DFT results

1. LiAg₃Sn₂Te₄ (space group P4mm): HSEsol net magnetization 0.0 Bohr magnetons per atom
2. FeCl₃ (iron trichloride) (space group Pnma): r2SCAN+rVV10 calculated energy gap 1.3 eV
3. Ce₄Rh₁₂Si (space group Im-3m): r2SCAN formation energy from the elements -0.7 eV/atom
4. delta-uranic oxide: HSE06 calculated energy gap 3.3 eV; vs experiment: band gap = 2.17 eV (experimental value quoted from Idriss)
5. RbRa₂Ta₃O₁₀ (space group Amm2): r2SCAN, harmonic minimum optical phonon frequency at q = 0 (r2SCAN, imaginary given as negative) 35 cm-1, r2SCAN frequency of the highest-lying Γ phonon before the LO-TO correction 905 cm-1, softest cell-doubling zone-boundary phonon in r2SCAN (imaginary frequencies given as negative) 16 cm-1, r²SCAN minimum phonon frequency (negative if imaginary, otherwise set to 0) 0 cm-1, highest phonon frequency calculated with r2SCAN 929 cm-1, first moment of the normalized r2SCAN phonon density of states 308 cm-1
6. CsAgO (space group Cmcm): r2SCAN+rVV10 formation energy from the elements -0.8 eV/atom
7. NaCrP₂Se₆ (space group C2): r2SCAN+rVV10 (remark: the magnetic order is undecided) maximum atomic magnetic moment μ_max 2.89 μB, Js 0.15 T, E(lowest non-FM order) − E(FM) 0.0 meV per magnetic atom
8. Li₃(SO₄)Br (space group P6₃mc): PBE calculated density 2.62 g/cm³, energy relative to the most stable decomposition products 31 meV per atom, E_coh 4.22 eV/atom